We ran LDA on Hf1 O6 Sr2 Ti1 (P4/mmm) (remark: doubtful: it includes the strain energy of another functional's geometry) and found that its ΔHf is -3.58 eV per atom.

When Se1 Te2 Zn3 (Imm2) is calculated with GGA-PBEsol, the atomic volume is 26.0 Å3/atom.

We ran GGA-PBE on Ba1 Cl2 F2 Sr1 (Imma) ([001] axis strained uniaxially by +1.5%) and found that its computed smallest direct gap is 5.675 eV.

We ran GGA-PBE on CdHg4S5 (I-4m2) (+1.5% uniaxial strain along [110]) and found that its strain-induced change in total energy is 0.428 meV atom⁻¹ and its longitudinal stress in uniaxial tension (+) or compression (−) is 0.372 GPa.

When C1 N1 V2 (P4/mmm) (biaxially strained by -1.6% in the (110) plane) is calculated with PET-OMat-S (machine-learned potential), the lowest Γ-point phonon frequency excluding acoustic modes (imaginary reported as negative) is 57.45 cm⁻¹.

When Nb1 O4 V1 (Cmmm) is calculated with GGA-PBEsol, the atomic volume is 10.8 Å3/atom.

When Mo1 N1 Ta1 (R3m) is calculated with LDA, the atomic volume is 12.3 Å3/atom. Experiment gives Mo1 N1 Ta1 (P4/nmm) a volume of 12.34 Å³/atom (diffraction).

We ran GGA-PBE on vacancy-ordered double perovskite Cs2PbCl6 (under an applied pressure of 3 GPa) (remark: doubtful) and found that its total (electronic + ionic) dielectric constant is 6.0.